UTl3 (Pm-3m): calculated and measured properties

Band gap
- calculated, PBEsol+U: 0.00 eV
- calculated, r²SCAN: 0.00 eV
- calculated, GGA-PBEsol: 0.00 eV
- calculated, r²SCAN+SOC: 0.00 eV
- calculated, r²SCAN-L: 0.00 eV
- expt.: 0 eV (AuCu3 type, metallic, no gap)

Formation energy
- calculated, r²SCAN: -0.044 eV/atom
- expt.: -60.2 kJ/mol, or -0.156 eV/atom (formation enthalpy, AuCu3 type, 298 K, dynamic differential calorimetry)

Lattice constant a
- calculated, GGA-PBEsol: 4.654 Å
- expt.: 4.675 Å (fcc reflections; Cu3Au type suggested, X-ray diffraction)

Volume
- calculated, PBEsol+U: 25.2 Å³/atom
- calculated, r²SCAN: 26.93 Å³/atom
- calculated, GGA-PBEsol: 25.2 Å³/atom
- calculated, MACE-MPA-0 (machine-learned potential): 27.04 Å³/atom
- expt.: 25.76 Å³/atom (diffraction)
- expt.: 25.54 Å³/atom (diffraction)